Calculated properties

We ran GGA-PBEsol on Sc3Ga2N5 (C2/m) (-2.25% biaxial strain in the (001) plane) and found that its V/N is 10.3 Å^3/atom.
We ran LDA on CdHg3S3Se (Amm2) and found that its V/N is 25.5 Å^3/atom.
When Ge3Si7Sn4 (R3m, #160) (external pressure of 1.5 GPa) is calculated with MACE-MPA-0 (machine-learned potential), the V/N is 24.3 Å^3/atom.
When AlAs2In5P4 (Cm, #8) is calculated with GGA-PBEsol, the V/N is 25.3 Å^3/atom.
We ran EAM (force field) on CoFe6Pt (P4/mmm, #123) ((110)-plane biaxial strain: +1.5%) and found that its V/N is 11.6 Å^3/atom.
We ran GGA-PBEsol on HfO8Ti2W (Cm, #8) (+3% uniaxial strain parallel to [010]) and found that its V/N is 12.9 Å^3/atom.
We ran GGA-PBEsol on ditantalum silicide (Ta2Si) (I4/mcm, #140) and found that its V/N is 15.8 Å^3/atom.
We ran GGA-PBE on Hg5PbSeTe5 (P3m1, #156) and found that its V/N is 37.6 Å^3/atom.
We ran LDA on TaNb5N6 (Cm) and found that its V/N is 10.5 Å^3/atom.
When Al2As2GaP (P3m1, #156) (-0.5% uniaxial strain parallel to [0001]) is calculated with GGA-PBE, the V/N is 22.7 Å^3/atom.
When scheelite SrWO4 (I41/a) is calculated with SCAN, the V/N is 14.6 Å^3/atom.
When CoNiPt2 (Pmmm, #47) is calculated with EAM (force field), the V/N is 12.8 Å^3/atom.
We ran r²SCAN on In2AsN (P-4m2) (-2% biaxial strain in the (001) plane) and found that its V/N is 21.0 Å^3/atom.
When TiNb2MoN4 (P2/m) is calculated with PET-OMat-S (machine-learned potential), the V/N is 10.6 Å^3/atom.
When GeHf2O8Si (P3m1, #156) is calculated with MACE-MPA-0 (machine-learned potential), the V/N is 24.2 Å^3/atom.
When Mo2ReS8V (Pmm2, #25) ((010)-plane biaxial strain: -1.2%) is calculated with PBE+D3(BJ), the V/N is 16.2 Å^3/atom.
We ran LDA on rubidium fluoride (RbF) (Fm-3m, #225) (+1% uniaxial strain parallel to [110]) and found that its V/N is 20.5 Å^3/atom. When unstrained RbF (Fm-3m) is measured, the volume is 22.43 Å³/atom (diffraction).
We ran MACE-MPA-0 (machine-learned potential) on AlAuO6Sn2 (Pmm2, #25) (external pressure of 5 GPa) and found that its V/N is 12.9 Å^3/atom.
When HfS8Ti2Zr (Pm, #6) is calculated with GGA-PBEsol, the V/N is 18.2 Å^3/atom.
We ran rigid-ion Morse (force field) on triclinic CaGe2O5 (+1.5% uniaxial strain parallel to [010]) and found that its V/N is 11.8 Å^3/atom. Experimentally, unstrained CaGe2O5 (P-1) has a volume of 11.35 Å³/atom (diffraction).
When PbSb2Te4 (I-4m2, #119) is calculated with GGA-PBEsol, the V/N is 33.3 Å^3/atom.
When BGaNP (P-6m2, #187) ((0001)-plane biaxial strain: +1%) is calculated with PET-OMat-S+D3(BJ) (machine-learned potential), the V/N is 16.1 Å^3/atom.
We ran GGA-PBE on HfWCN (R3m) (at 5 GPa) and found that its V/N is 11.0 Å^3/atom.
When Al2GaN4Y (Cmmm, #65) is calculated with GGA-PBE, the V/N is 10.5 Å^3/atom.
We ran rev-vdW-DF2 on MgO4Zn3 (Cm, #8) and found that its V/N is 12.2 Å^3/atom.
We ran GGA-PBE on W2MoO9 (P-3m1) and found that its V/N is 14.0 Å^3/atom.
We ran PET-MAD-S 1.6 (machine-learned potential) on BeNi (Pm-3m, #221) ((001)-plane biaxial strain: +0.8%) and found that its V/N is 8.7 Å^3/atom.
We ran SevenNet-0+D3(BJ) (machine-learned potential) on Al2GaO6Sc (Cm, #8) and found that its V/N is 10.0 Å^3/atom.
When MgO2Sn (Pm, #6) (external pressure of 7.5 GPa) is calculated with PBE+D3(BJ), the V/N is 13.9 Å^3/atom.
When AgW3 (P2/m, #10) ((010)-plane biaxial strain: +2%) is calculated with AM05, the V/N is 16.3 Å^3/atom.
When CGeSiSn (P3m1, #156) ((0001)-plane biaxial strain: +0.8%) is calculated with GGA-PBE, the V/N is 19.3 Å^3/atom.
We ran GGA-PBE on GaInSb2 (P3m1, #156) and found that its V/N is 33.3 Å^3/atom.